According to vdW-DF-C09, GaSb3SeTe5 (Pm, monoclinic) has a volume of 30 Å³ per atom. At the DFT (PBE) level, NaAuAs (P6_3/mmc, hexagonal) shows a volume of 24 Å³ per atom. According to RPBE, CaTiCd4Sb4 (P2/m, monoclinic) has a volume of 29 Å³ per atom. At the DFT (PBE) level, Ti3PtSi4 (Pm, monoclinic) shows a volume of 15 Å³ per atom. According to DFT (PBE), ordered In0.75Al0.25P (Amm2, orthorhombic) (-2% [010] uniaxial strain) has a volume of 25 Å³ per atom. Measurements on TiSi2 (Fddd) find a volume of 14.14 Å³/atom (diffraction). At the DFT (PBEsol) level, C49-titanium disilicide shows a volume of 14 Å³ per atom. At the DFT (PBEsol) level, CuBiO2 (Immm) (-1.5% biaxial strain in the (010) plane) shows a volume of 16 Å³ per atom. As measured, unstrained MnS (F-43m) has a volume of 21.95 Å³/atom (diffraction). At the DFT (PBE) level, MnS (manganese sulfide) (P6_3/mmc, hexagonal) (-0.8% [11-20] uniaxial strain) shows a volume of 16 Å³ per atom. According to LAK, ordered Mg0.5Zn0.5Se (P-4m2, tetragonal) (+0.5% equibiaxial strain in (100)) has a volume of 25 Å³ per atom. According to PET-OMAD-S (machine-learned potential), ordered Mg0.1Cd0.1Zn0.8Se (P3m1, trigonal) (+1.5% equibiaxial strain in (10-10)) has a volume of 24 Å³ per atom. Experiment gives SiS2 (I-42d) a volume of 21.34 Å³/atom (diffraction). According to revPBE+D3(BJ), SiS2 (silicon disulfide) (P2_1/c, monoclinic) has a volume of 21 Å³ per atom. At the PET-OMat-S (machine-learned potential) level, antiperovskite Y3InC (-1.2% equibiaxial strain in (110)) shows a volume of 23 Å³ per atom. At the SevenNet-0 (machine-learned potential) level, LuFe2Pb2 (I4/mmm, tetragonal) (remark: doubtful: it relaxed to a cell whose proportions differ from the given one's by over 8%) shows a volume of 21 Å³ per atom. At the DFT (PBEsol) level, Na2CaZrO4 (P1, triclinic) shows a volume of 13 Å³ per atom. Experiment gives FeTe (P63/mmc) a volume of 17.67 Å³/atom (diffraction). At the SevenNet-0 (machine-learned potential) level, NiAs-type iron telluride (remark: doubtful: it relaxed to a cell whose proportions differ from the given one's by over 8%) shows a volume of 18 Å³ per atom. At the GFN1-xTB (tight binding) level, CSi3 (C2) shows a volume of 16 Å³ per atom.